First-principles data

According to HSE06, In₂O₅Si (#15) has a static dielectric constant κ of 11.

At the HSEsol level, ZnBeTe2 (I-42d) shows a static dielectric constant κ of 9.

According to r2SCANh, Ca₂O₈Ti₃ (#12) has a static dielectric constant κ of 41.

At the HSEsol level, CuInMg₂S₄ (#121) shows a static dielectric constant κ of 7.

At the HSE06 level, O₅SSn (#15) shows a static dielectric constant κ of 8.

At the r2SCANh level, O₁₁SrZr₅ (#14) shows a static dielectric constant κ of 18.

According to r2SCANh, AgZn2InTe4 (I-42m) has a static dielectric constant κ of 11.

At the HSE06 level, CSi₇ (#215) shows a static dielectric constant κ of 12.

At the r2SCAN+U, with HSE06's ε∞ level, Mg₃NiO₄ (#221) shows a static dielectric constant κ of 10.

According to r2SCAN, Sm3GaO6 (Cmc21) has a static dielectric constant κ of 14.

According to r2SCAN+U, with HSE06's ε∞, galaxite (manganese aluminate) has a static dielectric constant κ of 9.

At the r2SCAN+rVV10 level, ordered Mg₀.₅Hg₀.₅Se (#122) shows a static dielectric constant κ of 13.

At the PBE0 level, Ca₅Ga₆O₁₄ (#36) shows a static dielectric constant κ of 11.

According to r2SCAN, with HSE06's ε∞, Li3Ta4O12 (P1) has a static dielectric constant κ of 42.

According to HSEsol, AlInTe₃ (#9) has a static dielectric constant κ of 11.

According to r2SCAN, with HSE06's ε∞, MnO₆Si₂Zn (#15) has a static dielectric constant κ of 9.

At the r2SCAN level, Hf₃O₈Sn (#1) shows a static dielectric constant κ of 18. Measurements on Hf3O8Sn (alloy, Pbcn) find a static permittivity of 13 (dielectric measurement).

According to r2SCANh, chalcopyrite lithium aluminum telluride has a static dielectric constant κ of 8.

At the r2SCANh level, CuInS₅Zn₃ (#1) shows a static dielectric constant κ of 9.

At the r2SCANh level, Ba₃CdTa₂O₉ (barium cadmium tantalate) (#164) shows a static dielectric constant κ of 42.

According to r2SCANh, X2-scandium oxyorthosilicate (#15) has a static dielectric constant κ of 13.

At the r2SCAN+U, with HSE06's ε∞ level, Magnéli phase O₁₁V₆ shows a static dielectric constant κ of 26.

According to r2SCAN+U, with HSE06's ε∞, NiO₆Si₂Zn (#15) has a static dielectric constant κ of 7.

At the HSEsol level, Zn3BeTe4 (P-43m) shows a static dielectric constant κ of 10.